Sr3Zr3Sn2C2 (P-4m2)
functional: PET-MAD-S 1.6 (machine-learned potential)
formation enthalpy: -0.29 eV atom⁻¹

wurtzite Si0.5Ge0.5 (P63mc), -0.8% biaxial strain in the (0001) plane
functional: GFN1-xTB (tight binding)
theoretical minimum direct band gap: 1.243 eV

ordered Mg0.375Zn0.625Te (Pm)
functional: r2SCAN
hole effective mass (harmonic mean over directions): 0.314 m0
relative energy taking the Pmm2 atomic ordering with 54% unlike-species pairs as zero: -2.892 meV per atom

Co1 Ir1 Ni1 Pd1 Si8 (R3m)
functional: PET-OMat-S (machine-learned potential)
remark: without LO-TO splitting
maximum zone-center phonon frequency (no LO-TO splitting): 377 cm^-1

Mn1 Nb1 Pb2 Si2 (C2/m)
functional: optB88-vdW
theoretical band gap: 0.00 eV

Co1 Ni2 Sn1 (Fm-3m)
functional: optB88-vdW
magnetic moment: 0.40 μB/atom

CoCuAl (I4mm)
functional: PET-OMat-S (machine-learned potential)
lowest optical phonon frequency at Γ (imaginary shown as negative): 196.9 cm^-1

Ga1 N1 (P63/mmc)
functional: rev-vdW-DF2
volume: 15.8 A^3/atom
observed: Ga1 N1 (P63mc): volume 11.52 Å³/atom (diffraction)

C6 Si2 Ta7 W1 (Cm)
functional: MACE-MPA-0 (machine-learned potential)
remark: without LO-TO splitting
maximum zone-center phonon frequency (no LO-TO splitting): 615 cm^-1

Ge4 Mn3 Mo1 (R3)
functional: MACE-MPA-0 (machine-learned potential)
second-order elastic constant C44: 72.27 GPa

Cu4 Ni1 Pd1 Sn2 (Pmm2), -2% biaxial strain in the (001) plane
functional: PBEsol
theoretical band gap: 0.00 eV

ordered SnS0.5Se1.5 (P-3m1), on the lattice of Mo2SSe3
functional: PBE+D3(BJ)
average nearest-neighbor distance: 2.681 angstrom
average distance from the Sn site to its 6 nearest neighbors: 2.797 angstrom